First-principles data

antifluorite Mg2Si(110)/mullite-type Bi2Al4O9(010) interface; r2SCAN+rVV10; work of separation 0.634 J/m²; shortest distance across 1.99 Å; interface dipole 1.12 eV
rhombohedral AlF3(01-12)/tetragonal KAlF4(001) interface; r2SCAN+rVV10; work of separation 0.154 J/m²; shortest distance across 2.76 Å; interface dipole -0.0192 eV
Lu2Mo4Ga3C3 [Cmcm], (001) surface; r2SCAN meta-GGA; surface energy 2.03 J/m2
orthorhombic Cu2SnTe3(101)/tetragonal ZrO2(101) interface; r2SCAN+rVV10; shortest distance across 2.04 Å; interface dipole 0.146 eV
Y3Au/ZrO2; r2SCAN meta-GGA (remark: a learned potential made the glass; this method failed a lab check: effective work function on HfO₂); effective work function 3.60 eV
WTe3O12 [R-3c]; r2SCAN+rVV10; density 6.81 g/cm³; energy above competing phases 9 meV/atom; cohesive energy 4.47 eV/atom
ZrS3 monolayer/NbS2 interface; r2SCAN+rVV10 with HSE06 band edges (remark: this method failed a lab check: a barrier's change between two contacts, against spectra); electron barrier 1.44 eV; hole barrier 0.587 eV
fcc Au(111)/orthorhombic GeF2(101) interface; r2SCAN+rVV10; shortest distance across 2.50 Å; interface dipole 0.651 eV
LaPt/Al2O3; r2SCAN meta-GGA (remark: a learned potential made the glass); work function of the parted electrode 2.54 eV; unrelaxed work of separation 2.27 J/m²
Be2 Ge1 Ni3 Zn1 [Cmcm]; r2SCAN meta-GGA; density 7.32 g/cm³; energy above competing phases 66 meV/atom; cohesive energy 4.13 eV/atom; states at Fermi level 0.46 per eV per atom
rock-salt KF(100)/cubic BeSe(100) interface, lattice match 2; r2SCAN+rVV10; work of separation 1.01 J/m²; shortest distance across 1.56 Å; interface dipole -3.71 eV
cubic CaO(100) with a cubic VN(100) overlayer; r2SCAN+rVV10 with HSE06 band edges (remark: this method failed a lab check: a barrier's change between two metals on one substrate); electron barrier 1.91 eV; hole barrier 3.40 eV
F-43m ZnS(110) on Pm-3m SrTiO3(100), fit 3; r2SCAN+rVV10; work of separation 0.600 J/m²; shortest distance across 2.05 Å; interface dipole 1.35 eV
R-3m LiPb(11-20) on Fm-3m LiBr(100), fit 2; r2SCAN+rVV10; shortest distance across 3.14 Å; interface dipole 0.424 eV
B6 V5 [Cmmm], (151) facet; r2SCAN meta-GGA; surface energy 3.48 J/m2
Ni1 P1 Ta4 [Cccm]; r2SCAN meta-GGA; work of adhesion to Cu(111) by r2SCAN 4.17 J/m²; wetting ratio with Cu(111) by r2SCAN 1.33
cubic NaCl(100)/rhombohedral LiCoO2(10-14) interface; r2SCAN+rVV10; work of separation 0.389 J/m²; shortest distance across 2.52 Å; interface dipole -0.918 eV
In5 Mg7 N5 S15 Zn8 [Pmc21], (310) facet; r2SCAN meta-GGA; surface energy 0.67 J/m2
Mo on In2AsP(001); r2SCAN meta-GGA; interface energy 0.690 J/m²
cubic SrS(100)/rhombohedral Sb2Te3(0001) interface; r2SCAN+rVV10; work of separation 0.320 J/m²; shortest distance across 3.50 Å; interface dipole -0.371 eV
B3 Zr1 [R-3m]; r2SCAN meta-GGA; density 4.63 g/cm³; energy above competing phases 399 meV/atom; cohesive energy 6.46 eV/atom; states at Fermi level 0.37 per eV per atom
monoclinic HfO2(10-1)/tetragonal Sr3SiO5(100) interface, lattice match 2; r2SCAN+rVV10; work of separation 1.82 J/m²; shortest distance across 2.05 Å; interface dipole 1.44 eV
indium tellurate [P321]; r2SCAN meta-GGA; density 6.76 g/cm³; energy above competing phases -96 meV/atom; cohesive energy 4.26 eV/atom
Fm-3m CaTe(100) on F-43m AgI(110); r2SCAN+rVV10 with HSE06 band edges; valence offset (film less substrate) 0.635 eV; conduction offset (film less substrate) 0.384 eV
In0.25Ga0.75As/In0.3125Al0.4375Ga0.25As on In0.25Ga0.75As(001); HSE06+SOC; electron barrier from the first layer into the second 0.378 eV; hole barrier from the first layer into the second 0.220 eV; calculated first layer's gap 0.883 eV; calculated second layer's gap 1.48 eV
cubic YZn(110)/monoclinic Bi2Se3O10(110) interface; r2SCAN+rVV10 (remark: this method failed a lab check: work of separation); work of separation 2.58 J/m²
P1 Ti3 [Pnma], (011) facet; DFT (PBEsol); surface energy 2.34 J/m2
film of Mo(110) on brookite-structured TiO2(110); r2SCAN+rVV10; spacing 1.88 Å
P4/mmm TiAl(101) on F-43m BAs(111)A, fit 3; r2SCAN+rVV10; shortest distance across 2.14 Å; interface dipole 0.442 eV
monoclinic HfO2 [P21/c]; r2SCAN meta-GGA; bulk modulus 207 GPa [observed: bulk modulus = 195 GPa (X-ray diffraction under pressure)]
trigonal Pr2O3(0001)/monoclinic PbTi3O7(001); r2SCAN+rVV10 with HSE06 band edges (remark: 4f levels left out); valence offset (film less substrate) -0.363 eV; conduction offset (film less substrate) 1.55 eV
AcCoSi [P213]; r2SCAN meta-GGA; shear modulus 35 GPa; Young's modulus 94 GPa